Compound; Space group; System; Theory; Result; observed
KTlSnSe5; I4/mcm; -; HSE06; "calculated minimum direct band gap 1.20 eV; calculated band gap with SOC 1.14 eV"; -
Sr3(BO3)2; R-3c; -; HSE06; "calculated minimum direct band gap 6.32 eV; calculated band gap with SOC 6.29 eV"; -
tetradymite-type Bi2Te2Se; -; -; HSE06; "calculated minimum direct band gap 0.71 eV; calculated band gap with SOC 0.25 eV"; band gap = 0.3 eV (kawazulite, rhombohedral tetradymite-type, single crystal, 295 K, infrared reflectance with Kramers-Kronig analysis), band gap = 0.3 eV
ordered Mg0.5Hg0.5Se; Pmn21; -; r2SCAN+rVV10; calculated minimum direct band gap 0.89 eV; -
Cu3SiO4; I-42m; -; r2SCAN+U; calculated minimum direct band gap 0.41 eV; -
In2(BO2)(BO3); P1; no spin; r2SCAN; calculated minimum direct band gap 2.60 eV; -
CdAl4Sb4S; I-4; -; HSE06+D3; "calculated minimum direct band gap 1.93 eV; calculated band gap with SOC 1.72 eV; density 4.58 g cm⁻³; energy relative to competing phases 89 meV/atom"; -
Cs2PbBr6; Fm-3m; -; HSE06; calculated minimum direct band gap 1.12 eV; -
Zn2Si2SbP3; C2; -; r2SCAN; calculated minimum direct band gap 1.17 eV; -
Ba2La3Ti3NbO15; P3c1; -; HSE06; calculated minimum direct band gap 4.34 eV; -
ordered Mg0.25Cd0.75S; P-43m; -; r2SCAN+rVV10; calculated minimum direct band gap 2.09 eV; -
Tl4SnTe3; I4/mcm; -; HSE06; "calculated minimum direct band gap 0.22 eV; calculated band gap with SOC 0.06 eV"; -